δ-AuSn [P63/mmc] by r²SCAN (remark: without LO-TO splitting) => maximum zone-center phonon frequency (no LO-TO splitting) 156 1/cm
PtAg3 [Pm-3m] by PBE => min. optical phonon freq. at Γ (imag. as negative) 106.9 1/cm
Ni2Pd3Co [#38] by EAM (force field) => volume 13.2 Å³/atom
TiMnLa2O6 [#225] by LDA => average DOS within approximately ±0.2 eV of the Fermi level 0.291 states/eV per atom, spin polarization ratio near the Fermi energy -97.26 %, largest on-site spin moment 1.193 Bohr magnetons
BiZn2 [#141] by PBEsol => ρ 9.507 g/cm3, average nearest-neighbor distance 2.893 angstrom, lattice parameter a 5.571 angstrom, unit-cell edge length c 7.649 angstrom, average of the 16 shortest interatomic distances from the Bi site 3.271 angstrom
Al3PAs2 [#156] by AM05 => calculated E_g 1.35 eV
AgAuCuSn [P3m1], -3% biaxial strain in the (0001) plane by r²SCAN => lattice strain perpendicular to the (0001) planes 3.944 %
β-Si3N4 [P63/m], +1% biaxial strain in the (0001) plane by PET-OMat-S (machine-learned potential) => volume 10.8 Å³/atom; vs measured: unstrained Si3N4 (P63/m): volume 10.39 Å³/atom (200 K, diffraction)
Ga3N2P [P63mc], at 1.5 GPa by PBEsol => volumetric change -1.110 %
ordered SnSe0.5Te0.5 [#166] by PBE => volume 30.7 Å³/atom
ordered SrHf0.5Zr0.5O3 [#127], +1.2% biaxial strain in the (001) plane by AM05 => calculated E_g 3.62 eV
Na2LiSbO4 [P-6m2], -1% biaxial strain in the (0001) plane by PBEsol => elastic strain energy 1.746 meV per atom, average in-plane stress (tensile positive) -1.975 GPa
ordered Ta0.2Nb0.8N [#166] by PBE => volume 10.8 Å³/atom
Mg3ZnO4 [C2/m] by SevenNet-l3i5+D3(BJ) (machine-learned potential) => enthalpy of formation -2.47 eV/atom
MoTiCN [#8], -2.4% biaxial strain in the (001) plane by LDA => calculated E_g 0.00 eV
TiMoVN3 [Imm2], at 3 GPa by MACE-MPA-0 (machine-learned potential) => volume 9.3 Å³/atom
CrPtSi [Pnma] by PBE => enthalpy of formation -0.46 eV/atom
Zr2TiO6 [#71], at 4 GPa by PET-MAD-S 1.6 (machine-learned potential) => volume 10.2 Å³/atom
MgTe [#186] by PBEsol (remark: without LO-TO splitting) => maximum zone-center phonon frequency (no LO-TO splitting) 276 1/cm
Al3Ta [#139], on the lattice of NiAl3 by PBE => average DOS within approximately ±0.2 eV of the Fermi level 0.148 states/eV per atom, intraband plasma frequency ω_p (isotropic average) 1.789 eV, intraband plasma frequency ω_p (E ∥ ab) 1.791 eV, c-axis unscreened plasma energy 1.784 eV, (ρλ)_avg over directions 60.02 10⁻¹⁶ Ω m², ρλ perpendicular to the c-axis 64.88 10⁻¹⁶ Ω m²
Pt3Cd4 [C2/m], on the lattice of Ni3Cd4 by r²SCAN => total DOS at the Fermi energy 0.336 states/eV per atom
CoNiMo2 [#156] by r²SCAN => ρ 9.568 g/cm3, average nearest-neighbor distance 2.541 angstrom, lattice parameter a 2.685 angstrom, unit-cell edge length c 8.605 angstrom, average of the 12 shortest interatomic distances from the Ni site 2.614 angstrom
ordered In0.5Al0.5P0.5As0.5 [#156], +1% biaxial strain in the (0001) plane by RPBE => volume 25.9 Å³/atom
Zn6S2Se3Te [#8], -3.6% uniaxial strain along [010] by PBEsol => longest S bond length in the first coordination shell 2.338 angstrom, average transverse strain 1.062 %